Simulation summary

La$_2$Ir$_4$ZnGe$_3$ in P$\bar{4}$m2, neutral nitrogen in an interstitial position, 30-atom cell, μ$_i$ = μ$_i$(pure element) by optB88-vdW (remark: doubtful: it includes the strain energy of another functional's geometry) => formation energy 0.74 eV
Na$_3$N in Pm$\bar{3}$m by DFT (PBEsol) => volume per atom 26.1 Å^3/atom; vs lab value: volume = 26.37 Å³/atom (293 K, diffraction)
La$_3$PdGa$_3$Ge$_2$ in P$\bar{6}$2m by MS0 (remark: doubtful: it includes the strain energy of another functional's geometry) => formation enthalpy -0.82 eV/atom
HfZrTaSe$_6$, neutral tantalum-on-hafnium antisite in a sheet, 36-atom supercell by DFT (r2SCAN) => DOS near E$_F$ (about ±0.4 eV) 0.344 states/eV per atom
Zr$_2$RuGa$_8$ in P4/mmm, tin-for-gallium substitution (site 2 of 3), substitution level 1/32 by hybrid DFT (HSE06) (remark: doubtful: it includes the strain energy of another functional's geometry) => energy of substitution 0.78 eV
Rh$_2$Sb in Pnma, (1 0 0) surface, 11.4-Å-thick slab by rev-vdW-DF2 (remark: doubtful: it includes the strain energy of another functional's geometry) => surface energy per unit area 1.14 J/m^2
Sr$_2$Ga$_2$Ge in C2/m by hybrid DFT (HSE06) => DOS near E$_F$ (about ±0.2 eV) 0.246 states/eV per atom
Mg$_3$Cd$_3$S$_5$Te in Cm, neutral vacant magnesium site (next to 4 S), 36-atom supercell by DFT (LDA) (remark: doubtful: the moment doesn't fit the electron count, so bands are partly filled on this k-mesh) => net magnetic moment of the simulation cell (spin only) 0.923 μ_B, maximum local spin moment 0.174 μ_B
La2Ag2O5 in C2/m by SevenNet-0 (machine-learned potential) => lowest zone-center optical phonon frequency (negative if imaginary) 61.82 cm⁻¹
Ti$_2$WRh in P4/mmm, (1 1 0) surface, 4.4-Å-thick slab by DFT (r2SCAN) => surface energy per unit area 2.50 J/m^2
PbB$_2$Se$_4$ in I422, (1 0 0) surface, 3.7-Å-thick slab by hybrid DFT (HSE06) => surface energy per unit area 0.26 J/m^2
Y$_4$RuNi$_3$ in P4/mmm, neutral vacant nickel site (site 1 of 2), 32-atom cell, μ$_i$ = μ$_i$(pure element) by DFT (PBEsol) => formation energy 0.93 eV